Calculated properties

1. rhombohedral lanthanum cobalt gallium oxide (La2CoGaO6) (R-3, No. 148), no spin: r2SCAN+U volume per atom 11.4 Å³ per atom
2. cubic intermetallic MgCuAu2 (Fm-3m, No. 225): r2SCAN volume per atom 15.8 Å³ per atom
3. tetragonal lithium gold iodide (LiAuI2) (I-42m, No. 121): r2SCAN+rVV10 volume per atom 32.9 Å³ per atom
4. tetragonal rubidium sodium tantalum sulfide (RbNa2TaS4) (I-42m, No. 121): r2SCAN volume per atom 28.2 Å³ per atom
5. Ba2LaSb2 (P-3m1): r2SCAN+rVV10 volume per atom 48.4 Å³ per atom
6. trigonal potassium fluoride (K3F2) (P-3m1, No. 164): r2SCAN+rVV10 volume per atom 25.9 Å³ per atom
7. rhombohedral Cs2Br3Cl3 (R3m, No. 160): r2SCAN+rVV10 volume per atom 32.9 Å³ per atom
8. orthorhombic LiSnAsTe (Pca21, No. 29): r2SCAN volume per atom 29.8 Å³ per atom
9. rhombohedral thorium boride (Th2B) (R-3m, No. 166): r2SCAN volume per atom 26.5 Å³ per atom
10. TlSe-type TlS: r2SCAN+rVV10 volume per atom 25.8 Å³ per atom [expt.: volume = 25.76 Å³/atom (diffraction)]
11. InAlP2 (Pna21): r2SCAN volume per atom 22.9 Å³ per atom
12. tetragonal intermetallic Ti2TcRu (P4/mmm, No. 123): r2SCAN volume per atom 14.6 Å³ per atom
13. rhombohedral platinum tin selenide (Pt3Sn2Se6) (R3m, No. 160): HSE06 volume per atom 28.1 Å³ per atom
14. trigonal GaSnSbO6 (P312, No. 149): r2SCAN volume per atom 11.0 Å³ per atom
15. rhombohedral Hf2BN (R3m, No. 160): r2SCAN volume per atom 12.4 Å³ per atom
16. Li8Pb3 (R-3m): r2SCAN volume per atom 18.9 Å³ per atom [expt.: volume = 19.03 Å³/atom (diffraction)]